First-principles data

We ran RPBE on face-centered cubic Co and found that its elastic Debye temperature is 484.9 K. Experimentally, it has a Debye temperature of 410 K (cubic).
When Sn2Ge5Si5 [P1] is calculated with GFN1-xTB (tight binding), the elastic Debye temperature is 322.7 K.
When AlNO4 [P3221, No. 154] is calculated with MACE-MPA-0 (machine-learned potential), the elastic Debye temperature is 599.9 K.
We ran PBEsol on ScAlO3 [Cm] and found that its elastic Debye temperature is 587.1 K.
When CdZnS2 [P3m1] is calculated with PBE, the elastic Debye temperature is 266.2 K.
We ran SevenNet-l3i5 (machine-learned potential) on ordered GaP0.8As0.2 [Imm2, No. 44] and found that its elastic Debye temperature is 352.9 K.
We ran LDA on MnCoS [F-43m, No. 216] and found that its elastic Debye temperature is 265.2 K.
When Ga3PAs2 [Imm2, No. 44] is calculated with MACE-MPA-0 (machine-learned potential), the elastic Debye temperature is 337.9 K.
We ran PBE on δ-WN and found that its elastic Debye temperature is 495.6 K.
We ran PBEsol on LiO3Cl [Pnma, No. 62] and found that its elastic Debye temperature is 292.5 K.
We ran r2SCAN on ThVB4 [Cmmm, No. 65] and found that its elastic Debye temperature is 700.9 K.
When BaZrO3 [Cmmm, No. 65] (in the unit cell of PbZrO3) is calculated with PBEsol, the elastic Debye temperature is 539.9 K. Experiment gives unstrained BaZrO3 (Pm-3m) a Debye temperature of 544 K (from elastic constants, ultrasonic pulse echo).